Computed values

| Crystal | Symmetry | Method | Remark | Result | experiment |
|---|---|---|---|---|---|
| MnTi2N2 | P4/nmm | r²SCAN | - | largest atomic moment 2.67 μB; magnetisation 0.00 T; size of the spin polarisation at Fermi level 0.00 %; lead of parallel spins over the best other order -128 meV per magnetic atom | - |
| rhombohedral Th₂TcMn₃ | R3̄m | r²SCAN | - | largest atomic moment 3.56 μB; magnetisation 0.34 T; size of the spin polarisation at Fermi level 2 %; lead of parallel spins over the best other order -98 meV per magnetic atom | - |
| tetragonal Sc₃Si₄Bi₃ | P4/mmm | r2SCAN+rVV10 | the magnetic order is undecided | largest atomic moment 0.38 μB; magnetisation 0.00 T; size of the spin polarisation at Fermi level 0.00 %; lead of parallel spins over the best other order 0.0 meV per magnetic atom | - |
| tetragonal CoBr₂ | I4̄2d | r2SCAN+rVV10 | - | largest atomic moment 2.45 μB; magnetisation 0.00 T; lead of parallel spins over the best other order -39 meV per magnetic atom | CoBr2 (P-3m1): ordered moment = 2.8 μB (for Co, by neutron diffraction) |
| BeCrO3 | Pmn21 | r²SCAN | the magnetic order is undecided | largest atomic moment 1.84 μB; magnetisation 0.55 T; size of the spin polarisation at Fermi level 100 %; lead of parallel spins over the best other order 0.0 meV per magnetic atom | - |
| MgGa2MoS6 | C2/c | r²SCAN | - | largest atomic moment 1.30 μB; magnetisation 0.00 T; lead of parallel spins over the best other order -17.3 meV per magnetic atom | - |
| monoclinic GeRuTeO₇ | C2 | r2SCAN+rVV10 | - | largest atomic moment 0.96 μB; magnetisation 0.00 T | - |
| tetragonal CoF₃ | I4₁/a | r2SCAN+U | - | largest atomic moment 3.11 μB; magnetisation 0.00 T; lead of parallel spins over the best other order -95 meV per magnetic atom | CoF3 (R-3c): ordered moment = 4.4 μB (for Co, 4.2 K) |
| monoclinic Sr₅CoP₄ | P2₁ | r²SCAN | - | largest atomic moment 2.15 μB; magnetisation 0.00 T; lead of parallel spins over the best other order -25 meV per magnetic atom | - |
| orthorhombic V(AsO₄)F | P2₁2₁2₁ | r2SCAN+U+rVV10 | - | largest atomic moment 0.77 μB; magnetisation 0.12 T; lead of parallel spins over the best other order 1 meV per magnetic atom | - |
| monoclinic CuSnO₃ | Cc | r2SCAN+U | - | largest atomic moment 0.71 μB; magnetisation 0.00 T; lead of parallel spins over the best other order -5 meV per magnetic atom | - |
| Co5AlSi2 | Immm | r²SCAN | - | largest atomic moment 1.79 μB; magnetisation 0.78 T; size of the spin polarisation at Fermi level 23 %; lead of parallel spins over the best other order 30 meV per magnetic atom | - |